First-principles data

We ran rVV10 on CrRu6Sn [P4/mmm] and found that its density of electronic states g(E) within roughly 0.2 eV on either side of the Fermi level is 1.437 states/eV per atom.
When Sc3In2N5 [#71] (+1.5% biaxial strain in the (100) plane) is calculated with PBEsol (remark: doubtful), the ε(0) is 55.0.
When Nb4W2CoCu [#166] is calculated with PBEsol, the minimum optical phonon frequency ω_min at the Γ point (imaginary modes negative) is 97.48 cm-1.
When Co2PdSiO4 [#42] is calculated with LDA+U, the maximum atom-resolved spin moment is 2.515 Bohr magnetons.
We ran r2SCAN on Al7As4Sb3 [R3] (+0.8% uniaxial strain along [0001]) and found that its volume per atom is 25.6 A^3/atom.
When Sc5Ta4S [#139] is calculated with HSE06 (remark: doubtful), the density of electronic states g(E) within roughly 0.2 eV on either side of the Fermi level is 0.582 states/eV per atom.
We ran SCAN on Kr [#225] (+3% biaxial strain in the (111) plane, other dimensions held) (remark: doubtful) and found that its harmonic average of the effective mass of holes over crystal directions is 3.042 m_e.
We ran PBEsol on FeCo3 [#123] (on the lattice of FeRu3) and found that its total magnetic moment per atom is 1.09 μ_B/atom.
When Sr2BaAsPO8 [R3m] is calculated with mTASK, the threshold energy for strong absorption (10 per micrometer) is 7.746 eV, the R at 589 nm is 6.077 %, the index of refraction at 589 nm is 1.654, the extinction coefficient k at 589 nm is 0.000, the index of refraction at 193 nm is 1.830 and the extinction coefficient k at 193 nm is 0.000.
We ran N12 on CrHfF6 [#139] (at 6 GPa) and found that its maximum atom-resolved spin moment is 3.658 Bohr magnetons.
When RbIBr6 [#2] is calculated with r2SCAN, the volume per atom is 38.8 A^3/atom.
We ran AM05 on Zn8S5Se2Te [#156] (remark: doubtful: the gap is so narrow that the bands may be inverted) and found that its electron effective mass m* is 0.13 m_e.
When NiCo2HfO6 [#146] (+0.8% biaxial strain in the (0001) plane) is calculated with HISS, the total magnetic moment per atom is 0.20 μ_B/atom.
When Al4CO4 [#36] (+2.25% shear strain between [010] and [100]) is calculated with DD-RSH-CAM, the theoretical VBM–CBM gap is 6.53 eV.
We ran PET-OMat-S (machine-learned potential) on NbPd3Zn2 [#123] and found that its enthalpy of formation is -0.48 eV atom⁻¹.
We ran HSE06+BSE on orthorhombic BeSiN2 [Pna21] (-1% biaxial strain in the (010) plane) and found that its refractive index at λ = 589 nm from the Bethe–Salpeter equation is 2.142.
When 4H-ZnS [P63mc] (+3.6% shear strain between [0001] and [1-100]) is calculated with PBE0, the theoretical smallest direct gap is 3.882 eV. In experiments on unstrained ZnS (4H, P63mc), the band gap is 3.85 eV.
When BeNa2GeS4 [#82] is calculated with PBEsol, the volume per atom is 20.4 A^3/atom.
We ran rVV10 on C4H4I2HgN2 [C2/c] and found that its volume per atom is 16.7 A^3/atom.
We ran r2SCAN on Cd2Sn2S3Se [#166] and found that its volume per atom is 23.1 A^3/atom.
We ran HSE06+D3(BJ) on HfVSn3S10 [#156] and found that its total magnetic moment per atom is 0.07 μ_B/atom.
When Hf4Mn2Fe3Co3 [#166] is calculated with PBEsol, the compression modulus is 188 GPa.
We ran HSE06 on NbRh7 [#225] (remark: doubtful: it includes the strain energy of another functional's geometry) and found that its enthalpy of formation is -0.35 eV atom⁻¹.
We ran r2SCAN on LuTaS4 [#13] and found that its ρ is 6.317 g cm⁻³, its average nearest-neighbour interatomic distance is 2.434 angstrom, its cell parameter a is 6.166 angstrom, its lattice parameter b is 6.597 angstrom, its length of lattice vector c is 6.417 angstrom and its conventional-cell β is 102.8 degrees.
We ran r2SCAN+rVV10 on SnSb2Te4 [#166] and found that its cell parameter a is 4.339 angstrom, its length of lattice vector c is 42.08 angstrom, its ρ is 6.336 g cm⁻³, its average nearest-neighbour interatomic distance is 3.062 angstrom, its smallest first-neighbour distance of antimony is 3.007 angstrom and its first-shell Sb bond distance (max.) is 3.190 angstrom. When it is measured, a = 4.298, c = 41.43 Å (powder, synchrotron X-ray diffraction) and the density is 6.493 g/cm³ (trigonal, calculated from lattice parameters).
We ran vdW-DF-cx+SOC on TiCo5 [#216] (remark: doubtful) and found that its total magnetic moment per atom is 1.07 μ_B/atom.
When Sn4SbAs2 [#40] is calculated with HSE06 (remark: doubtful: it includes the strain energy of another functional's geometry), the energy relative to the I-42m ordering is 28.84 meV/atom.
When NaNi2AlSe4 [#121] is calculated with PBEsol, the volume per atom is 20.5 A^3/atom.
We ran HSE06+D3(BJ) on C20H12As4S4 [#15] and found that its minimum optical phonon frequency ω_min at the Γ point (imaginary modes negative) is 10.98 cm-1.
We ran PET-OMat-S (machine-learned potential) on ThFe2Si2 [#139] (-2.4% uniaxial strain along [100]) (remark: without LO-TO splitting) and found that its top zone-centre optical mode is 425 cm-1.
We ran HSE06 on Mg2InSbO6 [#146] (+1% uniaxial strain along [0001]) and found that its avg. transverse strain εT is -0.235 %.
When Ir7Al [I4/mmm] (on the lattice of Ni7Al) is calculated with PBEsol, the density of electronic states g(E) within roughly 0.2 eV on either side of the Fermi level is 0.502 states/eV per atom.